Compound  Symmetry  System  observed  Theory  Remark  Result
rhombohedral Ga4Al3P2As5  R3m, no. 160  -  -  SCAN+rVV10  -  calculated widest gap in the density of states around EF 1.165 eV; calculated HOMO-LUMO gap 1.165 eV
alpha-quartz silicon dioxide  P3_221, no. 154  -  band gap = 9.0 eV (quartz, approximate)  mBJ  -  calculated widest gap in the density of states around EF 8.545 eV; calculated HOMO-LUMO gap 8.545 eV
CdZnGeO4  Cm  neutral O vacancy (site 1 of 8), 28-atom cell  -  DD-PBE0  -  calculated widest gap in the density of states around EF 2.210 eV; calculated HOMO-LUMO gap 2.210 eV
tetragonal CuInTe2 (copper indium telluride)  I-42d, no. 122  Al incorporated on the In sublattice, substitution level 1/8  undoped CuInTe2 (I-42d): band gap = 0.95 eV  HSE06 hybrid DFT  -  calculated widest gap in the density of states around EF 1.169 eV; calculated HOMO-LUMO gap 1.169 eV
Ra2YOsO6  Fm-3m  Se substituting for O, 1 in 18  -  PBE0-1/3  not the ground state  calculated widest gap in the density of states around EF 2.965 eV; calculated HOMO-LUMO gap 2.965 eV; cell spin magnetic moment 9 μ_B; max. atomic spin moment ms 1.736 μ_B
monoclinic PbGe2F6  C2/m, no. 12  neutral vacancy on the F sublattice (site 1 of 2), simulation box of 36 atoms  -  r2SCAN meta-GGA  -  calculated widest gap in the density of states around EF 1.283 eV; calculated HOMO-LUMO gap 1.158 eV
orthorhombic NaCdVO4  Cmcm, no. 63  Cl incorporated on the O sublattice (2-fold site), substitution level 1/16  -  r2SCAN meta-GGA  doubtful  calculated widest gap in the density of states around EF 2.468 eV
InGa3Se3S  -  neutral Se vacancy (next to 3 Ga) in a sheet, 48-atom cell  -  HSE06 hybrid DFT  -  calculated widest gap in the density of states around EF 1.648 eV; calculated HOMO-LUMO gap 1.648 eV